{"formula": "rhombohedral CsGeCl3", "xc": "optB88-vdW", "calculated least direct gap [eV]": 1.65}
{"formula": "Bi2SrO6", "sg": "P-31m", "experimental value": "volume = 15.77 Å³/atom (diffraction)", "xc": "r2SCAN meta-GGA", "volume [Å³ per atom]": 16.1}
{"formula": "LuN", "sg": "Fm-3m", "experimental value": "formation enthalpy = -339 kJ/mol (rock salt)", "xc": "GGA-PBEsol", "energy of formation [eV per atom]": -1.94}
{"formula": "Ba6Al4B14O33", "sg": "P-1", "xc": "RPBE", "calculated least direct gap [eV]": 4.62}
{"formula": "VTl3S4", "sg": "I-43m", "experimental value": "a = 7.497 Å (cubic)", "xc": "GGA-PBEsol", "lattice constant a [Å]": 7.441}
{"formula": "wurtz-kesterite SnZnLi2Se4", "case": "at the r2SCAN geometry", "experimental value": "band gap = 1.87 eV (monoclinic)", "xc": "G0W0 from r²SCAN", "calculated least direct gap [eV]": 3.11}
{"formula": "UO2", "sg": "Fm-3m", "experimental value": "shear modulus = 83 GPa (isotropic average of measured elastic constants), Young's modulus = 230 GPa (ceramic), Poisson's ratio = 0.302 (ceramic, density 10.37 g/cm3), C11 = 389 GPa (uraninite, 298 K), C12 = 121 GPa (single crystal, 300 K)", "xc": "GGA-PBE", "isotropic shear modulus [GPa]": 87.5, "isotropic Young's modulus [GPa]": 229, "isotropic Poisson's ratio": 0.309, "elastic constant C11 [GPa]": 372, "elastic constant C12 [GPa]": 114, "elastic constant C13 [GPa]": 114}
{"formula": "Ga2SrS4", "sg": "Fddd", "case": "at the r2SCAN geometry", "xc": "CAM-B3LYP", "calculated least direct gap [eV]": 6.77}
{"formula": "palmierite-type Sr3P2O8", "experimental value": "formation enthalpy = -980 kcal/mol (298 K)", "xc": "r²SCANh", "energy of formation [eV per atom]": -3.18}
{"formula": "KAl3S2O14H6", "sg": "R-3m", "xc": "B3LYP, Reuss's bound, as under hydrostatic pressure", "bulk modulus [GPa]": 44}
{"formula": "InMnCu2", "sg": "Fm-3m", "xc": "GGA-PBEsol", "energy of formation [eV per atom]": 0.12}
{"formula": "filled skutterudite Ru4CeP12", "experimental value": "a = 8.042 Å (polycrystal, X-ray diffraction)", "xc": "r²SCAN+D4", "lattice constant a [Å]": 8.040}
{"formula": "VAlTe2O8", "sg": "P2_1/c", "case": "cell and ions relaxed in r2SCAN+rVV10", "experimental value": "band gap = 2.9 eV (UV-vis diffuse reflectance)", "xc": "HSE06 hybrid DFT", "calculated least direct gap [eV]": 3.94}
{"formula": "orthorhombic Cs2SO4", "experimental value": "formation enthalpy = -339.4 kcal/mol (298 K)", "xc": "PET-OMat (a learned potential that was trained on PBE), at its own relaxed structure and not DFT's", "energy of formation [eV per atom]": -1.88}
{"formula": "layered LiVO2", "sg": "R-3m", "xc": "BLYP", "spin moment of V [μB]": 1.29}
{"formula": "fluorite CdF2", "sg": "Fm-3m", "experimental value": "longitudinal speed of sound = 4.838 km/s (fluorite, 295 K, Hill average of single-crystal constants, ultrasonic pulse), transverse speed of sound = 2.26 km/s (fluorite, 295 K, Hill average of single-crystal constants, ultrasonic pulse), Debye temperature = 317 K (CaF2 type, 298 K, diffraction, X-ray Debye-Waller factors)", "xc": "optB88-vdW", "longitudinal speed of sound [km/s]": 4.79, "transverse speed of sound [km/s]": 2.18, "Debye temperature [K]": 302}
{"formula": "full-Heusler FeCo2Ge", "experimental value": "ordered moment = 2.56 μB (for Fe, 5 K, powder neutron diffraction)", "xc": "r²SCAN+D3", "spin moment of Co [μB]": 1.54, "spin moment of Fe [μB]": 3.11}
{"formula": "Tl2CdSnSe4", "sg": "I-42m", "experimental value": "band gap = 1.39 eV (optical)", "xc": "PBE0", "calculated band gap [eV]": 1.88}
{"formula": "Sn3HgCs2S8", "sg": "P2_12_12_1", "case": "cell and ions relaxed in r2SCAN+rVV10", "experimental value": "band gap = 2.72 eV (orthorhombic)", "xc": "B3LYP", "remark": "it relaxed far from the starting structure", "calculated band gap [eV]": 2.88}
{"formula": "bismuthinite (Bi2S3)", "sg": "Pnma", "case": "cell and ions relaxed in r2SCAN+rVV10", "experimental value": "Bi2S3 (Pnma): smallest direct gap = 1.7 eV (electrodeposited film)", "xc": "DD-r²SCANH with spin-orbit coupling", "calculated least direct gap [eV]": 1.51}
{"formula": "rocksalt RbI", "experimental value": "volume = 49.47 Å³/atom (diffraction)", "xc": "BEEF-vdW", "volume [Å³ per atom]": 54.1}
{"formula": "ZrSe3", "sg": "P2_1/m", "experimental value": "volume = 23.89 Å³/atom (diffraction)", "xc": "optB86b-vdW", "volume [Å³ per atom]": 23.8}
{"formula": "thortveitite-type Mn2P2O7", "xc": "r²SCAN+rVV10", "cohesive energy [eV per atom]": 5.47}
{"formula": "AlV2C MAX phase", "sg": "P6_3/mmc", "xc": "r²SCAN+D4", "remark": "without LO-TO splitting", "top optical phonon [cm⁻¹]": 706}
{"formula": "rhombohedral CrBr3", "experimental value": "highest zone-centre phonon = 278 cm⁻¹ (rhombohedral BiI3 type, single crystal, Raman spectroscopy)", "xc": "vdW-DF2", "remark": "without LO-TO splitting", "top optical phonon [cm⁻¹]": 266}
{"formula": "RbCaF3", "sg": "Pm-3m", "xc": "vdW-DF-cx", "energy of formation [eV per atom]": -3.56}
{"formula": "NaCl-type YSb", "experimental value": "formation enthalpy = -50 kcal/mol (NaCl type)", "xc": "r²SCAN+D3", "energy of formation [eV per atom]": -1.41}
{"formula": "Bi4O9B2", "sg": "P2_1/c", "experimental value": "band gap = 3.02 eV", "xc": "r²SCAN0", "calculated least direct gap [eV]": 5.08}
{"formula": "InNaTe2", "sg": "I4/mcm", "experimental value": "volume = 31.53 Å³/atom (diffraction)", "xc": "revTPSS", "volume [Å³ per atom]": 30.7}
{"formula": "orthorhombic MnTbO3", "experimental value": "smallest direct gap = 1.7 eV (single crystal, 295 K, ellipsometry)", "xc": "PBE0", "remark": "4f levels left out", "calculated least direct gap [eV]": 3.88}
{"formula": "Ba2GaSe4", "sg": "P21/c", "case": "on the r2SCAN+rVV10 structure", "experimental value": "band gap = 1.63 eV (UV/vis/NIR diffuse reflectance)", "xc": "PBE0", "calculated least direct gap [eV]": 2.61}
{"formula": "MoF5", "sg": "C2/m", "xc": "r²SCANh", "spin moment of Mo [μB]": 0.48}